Simulation summary

A-La2O3 by PBEsol -> volume per atom 16 Å^3/atom [experiment: La2O3 (Ia-3): volume 18.62 Å³/atom (diffraction)]
tetragonal Nb2ZrHfN4 (#119) by PET-MAD-S 1.6 (machine-learned potential) -> volume per atom 11 Å^3/atom
rock-salt ScN (Fm-3m) by PET-OMat-S (machine-learned potential) -> volume per atom 12 Å^3/atom [experiment: volume 10.94 Å³/atom (diffraction)]
CaC2-I (I4/mmm) by PBE -> volume per atom 16 Å^3/atom [experiment: CaC2 (P-1): volume 16.32 Å³/atom (diffraction)]
rhombohedral AlInN2 (#166) by LDA -> volume per atom 10 Å^3/atom
rhombohedral BaCO3 (#160), uniaxial strain ∥ [0001]: +3% by PBE+D3(BJ) -> volume per atom 15 Å^3/atom [experiment: unstrained BaCO3 (Pnma): volume 15.19 Å³/atom (diffraction)]
w-BN (#186), biaxial ε∥ = -1.2%, (10-10) plane by non-SCC DFTB (tight binding) -> volume per atom 6 Å^3/atom [experiment: unstrained BN (F-43m): volume 5.91 Å³/atom (diffraction)]
orthorhombic Al6NbTa (#65) by PET-OMAD-S (machine-learned potential) -> volume per atom 16 Å^3/atom
tetragonal CSiGe2 (#115) by LDA -> volume per atom 16 Å^3/atom
rhombohedral LaAlO3 (R-3c), at 12 GPa by PBEsol -> volume per atom 10 Å^3/atom [experiment: LaAlO3 (R-3c) at ambient pressure: volume 11.05 Å³/atom (diffraction)]
NaCl-type CdTe by PBEsol -> volume per atom 27 Å^3/atom [experiment: CdTe (F-43m): volume 34.01 Å³/atom (diffraction)]
hexagonal Nb2AsP (#187) by PBE -> volume per atom 17 Å^3/atom
Ag2Au (R-3m) by r2SCAN -> volume per atom 17 Å^3/atom
Ta3NbC2 (P3m1) by PET-OMat-S (machine-learned potential) -> volume per atom 14 Å^3/atom
trigonal Mg2CaN2 (#164), biaxial ε∥ = -1.6%, (0001) plane by PET-OMat-S+D3(BJ) (machine-learned potential) -> volume per atom 13 Å^3/atom
tetragonal Nb2HfN3 (#139) by PET-OMat-S (machine-learned potential) -> volume per atom 11 Å^3/atom